We ran HSE06 on ordered Cd₀.₃₇₅Zn₀.₆₂₅S₀.₅Se₀.₅ (space group P3m1) (P = 2 GPa) and found that its mean electron mass is 0.17 electron masses. We ran LDA on Bi6O8S (space group R-3) and found that its theoretical smallest direct gap is 1.899 eV. We ran PET-OMat-S (machine-learned potential) on Hf₂Al₂NbN₅ (space group R3̄m) and found that its volume is 10.4 Å³ per atom. When Al3N2As (space group Cmc21) (+1.5% biaxial strain in the (001) plane) is calculated with TM, the hole mass (harmonic mean over directions) is 0.990 m_e, the energy relative to the unstrained cell is 5.531 meV/atom and the mean in-plane stress, positive in tension is 4.419 GPa. When V₅Al₄ (space group I4/mmm) is calculated with PBEsol, the volume is 14.0 Å³ per atom. When Nb5Si3 (space group I4/mcm) (+3% uniaxial strain along [100]) is calculated with r2SCAN+SOC, the density of states within about 0.4 eV of the Fermi level is 0.407 states/eV per atom. We ran r2SCAN on LiLa₂RuO₆ (space group C2/m) (biaxially strained by -3.6% in the (001) plane, cell otherwise fixed) and found that its net moment is 0.30 μB per atom. When AlAsO4 (space group C2221) (on the lattice of GaAsO4) is calculated with r2SCAN, the elastic Debye temperature is 373.2 K. When ordered SnSe₀.₈Te₀.₂ (space group Immm) is calculated with r2SCAN, the lattice constant a is 4.306 Å, the lattice constant b is 6.110 Å, the lattice constant c is 21.51 Å, the density is 6.086 g/cm³ and the mean distance to the nearest neighbour is 3.015 Å. When unstrained TmMn2Ge2 (I4/mmm) is measured, the ordered moment is 6.63 μB (polycrystal, for Tm, 2 K, neutron powder diffraction). We ran HSE06 on TmMn2Ge2 (space group I4/mmm) (-1.5% biaxial strain in the (110) plane) and found that its density of states within about 0.2 eV of the Fermi level is 0.327 states/eV per atom, its spin polarisation near the Fermi level is -15.25 % and its largest spin moment on one atom is 3.514 μB. When MgCd₂Sc₆Pb₃ (space group C2/m) is calculated with PBEsol, the lowest optical phonon at the zone centre (negative if imaginary) is 54.51 cm⁻¹. When LuPt₂Al₂ (space group P4/nmm) is calculated with r2SCAN, the volume is 17.8 Å³ per atom. When SnCd₅Se₃TeS₂ (space group Cm) (using the SnGe₅Se₃TeS₂ cell parameters) is calculated with r2SCAN, the density of states within about 0.4 eV of the Fermi level is 0.073 states/eV per atom. When Sn₂Cr₃Te₈ (space group C2/m) is calculated with PBEsol+DMFT, the theoretical band gap is 0.00 eV. We ran LDA on VFeAs₂ (space group Pmc2₁) (magnetic moments in a 90° spiral) and found that its net moment is 0.00 μB per atom. We ran SevenNet-0 (machine-learned potential) on Y4Ge2SeS (space group R3m) and found that its volume is 24.3 Å³ per atom. When Sn₃Se₂Te (space group P3̄m1) (initial structure: P3̄m1) is calculated with HSE06 (remark: doubtful: it includes the strain energy of another functional's geometry), the energy of formation is -0.35 eV per atom. We ran PBEsol on HgInAs (space group C2/m) (ε_[001] = -1.2%, uniaxial) and found that its density of states within about 0.2 eV of the Fermi level is 0.342 states/eV per atom and its uniaxial stress, positive in tension is -0.667 GPa. When Ir2Si (space group I4/mmm) (on the lattice of Pt2Si) is calculated with HSEsol, the density of states within about 0.2 eV of the Fermi level is 0.583 states/eV per atom and the mean Fermi velocity is 8.528 10⁵ m/s. We ran PBEsol on NbCo (space group Pnma) and found that its volume is 13.6 Å³ per atom. We ran r2SCAN on GaSeTe (space group P1) (remark: doubtful) and found that its mean electron mass is 0.36 electron masses. Experiment gives USb2 (P4/nmm) a formation enthalpy of -175.7 kJ/mol (298.15 K, National Bureau of Standards evaluation of thermochemical data). When USb2 (space group P4/nmm) is calculated with r2SCAN, the energy of formation is -0.51 eV per atom. We ran HSE06+D3 on C₄H₁₂Br₄CuN₂ (space group C2/c) (P = 6 GPa) and found that its volume is 9.8 Å³ per atom. We ran PBEsol on ordered Ba₀.₂₅Ca₀.₇₅Se (space group Imma) and found that its mean electron mass is 0.40 electron masses. When ordered GaP₀.₄As₀.₂Sb₀.₄ (space group I4̄m2) is calculated with PBEsol, the elastic Debye temperature is 320.2 K. When HfWO₅ (space group C2/m) (Cm configuration, 86% heteroatomic pairs) is calculated with r2SCAN, the energy relative to the Pm order is -84.79 meV/atom. We ran LDA on Ru₃Co₂Al₅ (space group P2/m) (remark: doubtful: it includes the strain energy of another functional's geometry) and found that its energy of formation is -0.63 eV per atom. We ran r2SCAN on Mg2Ni3Si (space group R-3m) (-1% uniaxial strain along [0001]) and found that its volume is 12.8 Å³ per atom. We ran r2SCAN+D4 on BSe (space group R-3m) (at 2 GPa) and found that its hole mass (harmonic mean over directions) is 0.480 m_e. We ran MACE-MPA-0 (machine-learned potential) on Hf₈Si (space group I4/mmm) and found that its volume is 20.9 Å³ per atom. When HfTiNbPb (space group P4mm) is calculated with N12, the lowest optical phonon at the zone centre (negative if imaginary) is 98.74 cm⁻¹. We ran LDA on ordered NbW₀.₅Mo₀.₅Se₄ (space group Pmm2) and found that its density of states within about 0.4 eV of the Fermi level is 0.413 states/eV per atom.